First-principles data

| compound | symmetry | system | functional | remark | result | measured |
|---|---|---|---|---|---|---|
| In2GaAsSb2 | P3m1 | - | PBE | - | C44 21.09 GPa; Poisson's ratio from the Hill-averaged bulk and shear moduli 0.268; Vickers hardness (empirical model) 3.504 GPa; aggregate compressional wave velocity VP 3.703 km/s; S-wave velocity of the polycrystalline material 2.085 km/s; Debye temperature from elastic wave velocities 217.5 K | - |
| Pt | Fm-3m | - | rev-vdW-DF2 | - | C44 79.44 GPa | C44 = 76.5 GPa (single crystal, 300 K) |
| Zn3SSeTe | P3m1 | - | MACE-MPA-0 (machine-learned potential) | - | C44 19.08 GPa; Poisson's ratio from the Hill-averaged bulk and shear moduli 0.308; aggregate compressional wave velocity VP 4.060 km/s; S-wave velocity of the polycrystalline material 2.137 km/s; Debye temperature from elastic wave velocities 245.2 K | - |
| trigonal ordered AlAs0.5Sb0.5 | No. 156 | with the lattice vectors of Ga2AsSb | PET-OMat-S+D3(BJ) (machine-learned potential) | - | C44 28.47 GPa; Poisson's ratio from the Hill-averaged bulk and shear moduli 0.280; aggregate compressional wave velocity VP 5.074 km/s; S-wave velocity of the polycrystalline material 2.806 km/s; Debye temperature from elastic wave velocities 314.7 K | - |
| rhombohedral ordered CdS0.4Se0.4Te0.2 | No. 160 | - | PET-OMat-S (machine-learned potential) | - | C44 13.57 GPa | - |
| trigonal Hg3S2Se | No. 156 | P = 3 GPa | Stillinger-Weber (force field) | - | C44 20.17 GPa; Poisson's ratio from the Hill-averaged bulk and shear moduli 0.359; aggregate compressional wave velocity VP 3.500 km/s; S-wave velocity of the polycrystalline material 1.642 km/s; Debye temperature from elastic wave velocities 188.4 K | - |
| tetragonal RuCoVSi6 | No. 107 | - | MACE-MPA-0 (machine-learned potential) | - | C44 102.9 GPa | - |
| PdNi5 | P-6m2 | - | EAM (force field) | - | C44 46.39 GPa | - |
| tetragonal ordered Mg0.2Zn0.8O | No. 82 | - | MACE-MPA-0 (machine-learned potential) | - | C44 66.10 GPa | - |
| trigonal ordered Al0.5In0.5Sb0.625As0.375 | No. 156 | - | PET-OMat-S (machine-learned potential) | - | C44 19.87 GPa; Poisson's ratio from the Hill-averaged bulk and shear moduli 0.290; Vickers hardness (empirical model) 3.397 GPa; aggregate compressional wave velocity VP 4.010 km/s; S-wave velocity of the polycrystalline material 2.179 km/s; Debye temperature from elastic wave velocities 231.2 K | - |
| half-Heusler LiZnAs | F-43m | - | PBE | - | C44 44.58 GPa; Poisson's ratio from the Hill-averaged bulk and shear moduli 0.201; aggregate compressional wave velocity VP 4.856 km/s; S-wave velocity of the polycrystalline material 2.970 km/s; Debye temperature from elastic wave velocities 374.3 K | - |
| Sc2AgTiN4 | P-6m2 | - | PET-MAD-S 1.6 (machine-learned potential) | - | C44 72.59 GPa; Poisson's ratio from the Hill-averaged bulk and shear moduli 0.380 | - |
| rhombohedral ordered Si0.5Ge0.125Sn0.375 | No. 160 | - | PET-MAD-S 1.6 (machine-learned potential) | - | C44 28.69 GPa | - |
| trigonal NiCuSn3 | No. 156 | - | PET-OMat-S (machine-learned potential) | - | C44 4.02 GPa; Poisson's ratio from the Hill-averaged bulk and shear moduli 0.432; aggregate compressional wave velocity VP 3.151 km/s; S-wave velocity of the polycrystalline material 1.091 km/s; Debye temperature from elastic wave velocities 134.6 K | - |
| rhombohedral Sc2TiBiO6 | No. 146 | - | MACE-MPA-0 (machine-learned potential) | - | C44 49.39 GPa | - |
| tetragonal AuIn | No. 123 | relaxed from Cmmm | PBE | - | C44 4.71 GPa; relative energy vs. the P4/mmm polymorph -2.32 meV per atom; Poisson's ratio from the Hill-averaged bulk and shear moduli 0.458; aggregate compressional wave velocity VP 2.518 km/s; S-wave velocity of the polycrystalline material 0.703 km/s; Debye temperature from elastic wave velocities 86.04 K | - |
| CuPt-ordered In2PAs | R3m | - | PBEsol | - | C44 25.20 GPa; Poisson's ratio from the Hill-averaged bulk and shear moduli 0.293; Vickers hardness (empirical model) 4.319 GPa; aggregate compressional wave velocity VP 4.338 km/s; S-wave velocity of the polycrystalline material 2.346 km/s; Debye temperature from elastic wave velocities 260.5 K | - |
| B2 ScPt | No. 221 | - | RPBE | - | C44 50.46 GPa; Poisson's ratio from the Hill-averaged bulk and shear moduli 0.355; aggregate compressional wave velocity VP 4.112 km/s; S-wave velocity of the polycrystalline material 1.948 km/s; Debye temperature from elastic wave velocities 247.2 K | Debye temperature = 227 K (CsCl type, calorimetric, extrapolated to 0 K) |
| hexagonal indium mononitride | - | - | PBE | doubtful | C44 46.58 GPa; Poisson's ratio from the Hill-averaged bulk and shear moduli 0.312; Vickers hardness (empirical model) 7.933 GPa; aggregate compressional wave velocity VP 5.362 km/s; S-wave velocity of the polycrystalline material 2.802 km/s; Debye temperature from elastic wave velocities 370.5 K | nanoindentation hardness = 8.8 GPa (295 K, nanoindentation on the basal faces), Debye temperature = 660 K (wurtzite, calorimetric, calorimetry); InN (P63mc): C44 = 55 GPa (film, grazing-incidence inelastic x-ray scattering) |
| rhombohedral Pb2Pd3Ge | No. 166 | - | SevenNet-0 (machine-learned potential) | - | C44 5.85 GPa; Poisson's ratio from the Hill-averaged bulk and shear moduli 0.428; aggregate compressional wave velocity VP 3.045 km/s; S-wave velocity of the polycrystalline material 1.082 km/s; Debye temperature from elastic wave velocities 135.5 K | - |
| cubic YZn | No. 221 | with the lattice vectors of YCu | PBE | - | C44 51.47 GPa; Poisson's ratio from the Hill-averaged bulk and shear moduli 0.303; aggregate compressional wave velocity VP 4.649 km/s; S-wave velocity of the polycrystalline material 2.469 km/s; Debye temperature from elastic wave velocities 296.8 K | unstrained YZn (Pm-3m): C44 = 47.3 GPa (single crystal, single-crystal measurement), Debye temperature = 306.8 K (single crystal, from elastic constants, single-crystal elastic constants) |
| rhombohedral BP (boron monophosphide) | No. 166 | - | GFN1-xTB (tight binding) | - | C44 114.3 GPa | - |
| rhombohedral ordered Cd0.8Zn0.2S0.4Te0.6 | No. 160 | - | Stillinger-Weber (force field) | - | C44 23.23 GPa; Poisson's ratio from the Hill-averaged bulk and shear moduli 0.286; aggregate compressional wave velocity VP 3.852 km/s; S-wave velocity of the polycrystalline material 2.107 km/s; Debye temperature from elastic wave velocities 227.8 K | - |
| tetragonal Fe2Co5 | No. 139 | - | PET-OMat-S (machine-learned potential) | - | C44 92.90 GPa; Poisson's ratio from the Hill-averaged bulk and shear moduli 0.329; aggregate compressional wave velocity VP 5.243 km/s; S-wave velocity of the polycrystalline material 2.647 km/s; Debye temperature from elastic wave velocities 395.9 K | - |